GGA-PBEsol run on C (Fd-3m), (111) surface, 12.3 Å film, hydrogen-capped finished: slab thickness between the outermost non-H nuclei = 10.74 Å, smallest separation between two non-hydrogen atoms = 1.529 Å
r²SCAN run on Cs₂TaCl₆ (111) surface (Fm3̄m, cubic), 18.4 Å film (remark: doubtful: it includes the strain energy of another functional's geometry) finished: surface energy σ = 0.09 J m-2
GGA-PBEsol run on LaAlFe₂O₆ (R32, rhombohedral) finished: magnetic moment = 0.60 μB per atom
r²SCAN run on ordered CaSn₀.₅Ge₀.₅ (010) surface (Amm2, orthorhombic), 9.3 Å film finished: surface energy σ = 0.96 J m-2
vdW-DF2 run on ordered Hg₀.₂₅Cd₀.₅Zn₀.₂₅O (112̄0) surface (P3m1, trigonal), 5.2 Å film finished: ionisation energy = 5.75 eV
GGA-PBEsol run on CdBe₄S₃Se₂ (112̄0) surface (R3m, rhombohedral), 5.4 Å film finished: surface energy σ = 0.48 J m-2
HSE run on InGaSbAs (R3m), (11-20) surface, 10.8 Å film finished: ionisation energy = 5.06 eV
rVV10 run on Co₂Pd, (110)-oriented film, about 7 Å thick ({100} on the underlying cubic axes) finished: WF = 5.09 eV
optB86b-vdW run on NbWC2 (P4/mmm), (110) surface, 4.4 Å film finished: mean density of states in a window of roughly ±0.2 eV centred on EF = 0.547 states/eV per atom
HSEsol run on YSc₂InN₄ (I4/mmm, tetragonal) finished: calculated energy gap = 1.57 eV
r2SCAN+SOC run on Nb₂VSi₆ (C222, orthorhombic), neutral vacancy on the Nb sublattice (v_Nb), 36-atom cell, from the pure elements (remark: doubtful: it includes the strain energy of another functional's geometry) finished: formation energy E_f = 3.85 eV
r2SCAN+rVV10 run on SnPbSi₃Ge₅ (P1, triclinic) (remark: doubtful: it includes the strain energy of another functional's geometry) finished: ΔE_mix vs. C2 Sn₂Si₃Ge₅ and C2 Pb₂Si₃Ge₅ = 0.803 meV per atom
GGA-PBE run on PtS₂, freestanding sheet finished: E_vac − E_CBM = 4.56 eV
PET-OMat-S (machine-learned potential) run on TiNiSi₄ (R3̄m, rhombohedral), Co replacing Ni (Co_Ni), 1 in 4 finished: energy of substitution = -0.28 eV
HSE06@PBE run on HfGeO₄ (100) surface (Cmmm, orthorhombic), 6.5 Å film finished: calculated energy gap = 3.43 eV
RPBE run on LiI (Fm-3m), (001) surface, 8.9 Å film finished: ionisation energy = 5.81 eV; vs measured: LiI (Fm-3m): ionisation energy = 7.3 eV (photoemission threshold)
GGA-PBE run on Au₃AgIn (P3m1, trigonal) finished: cell volume per atom = 21.1 A^3/atom
rev-vdW-DF2 run on Re₃N (112̄0) surface (P6̄m2, hexagonal), 8.4 Å film finished: mean density of states in a window of roughly ±0.2 eV centred on EF = 0.645 states/eV per atom
rVV10 run on orthorhombic GeS (Pnma), P substituting for S, 1 in 16 finished: energy of substitution = 1.79 eV
r2SCAN+D3(BJ) run on Hf₂ZrS₄Te₂ (C2/m, monoclinic) finished: cell volume per atom = 26.2 A^3/atom
DFT-LDA run on WMo2 (P-3m1), (10-10) surface, 3.8 Å film finished: surface energy σ = 3.44 J m-2
GGA-PBEsol run on CdZn₂O₃ (010) surface (Imm2, orthorhombic), 10.0 Å film finished: surface energy σ = 0.97 J m-2
GGA-PBE run on Ni₃Sn₄ (110) surface (C2/m, monoclinic), 3.9 Å film finished: WF = 4.34 eV
PBE+D3(BJ) run on Mg₂CuAuSn₂ (P4̄m2, tetragonal) finished: mean density of states in a window of roughly ±0.4 eV centred on EF = 0.342 states/eV per atom
GGA-PBE run on Ta₂W₂Mo (010) surface (Fmm2, orthorhombic), 6.8 Å film finished: calculated energy gap = 0.00 eV
PET-OMat-S+D3(BJ) (machine-learned potential) run on ordered Zr₀.₇₅Ti₀.₂₅Se₂ (Pmm2, orthorhombic), freestanding sheet, 2 layers finished: cleavage energy Ecl = 0.40 J m-2
DFT-LDA run on K₂AgBi (Cmcm, orthorhombic) finished: enthalpy of formation = -0.33 eV/atom
GGA-PBEsol run on ordered Ga₀.₅Al₀.₅As₀.₅Sb₀.₅ (112̄0) surface (P3m1, trigonal), 8.4 Å film (remark: doubtful: it includes the strain energy of another functional's geometry) finished: surface energy σ = 0.54 J m-2
GFN1-xTB (tight binding) run on wurtzite InP (P6₃mc, hexagonal) finished: cell volume per atom = 26.7 A^3/atom; vs measured: InP (F-43m): volume = 25.41 Å³/atom (diffraction)
GGA-PBEsol run on Heusler ScCu₂In (Fm3̄m, cubic) finished: unit-cell parameter a = 6.317 Å; vs measured: a = 6.362 Å (diffraction)
MACE-MPA-0 (machine-learned potential) run on FePd (101̄0) surface (P6₃/mmc, hexagonal), 6.9 Å film finished: surface energy σ = 1.45 J m-2
GGA-PBE run on ordered Mg₀.₅Zn₀.₅O (010) surface (Cm, monoclinic), 8.3 Å film finished: ionisation energy = 5.73 eV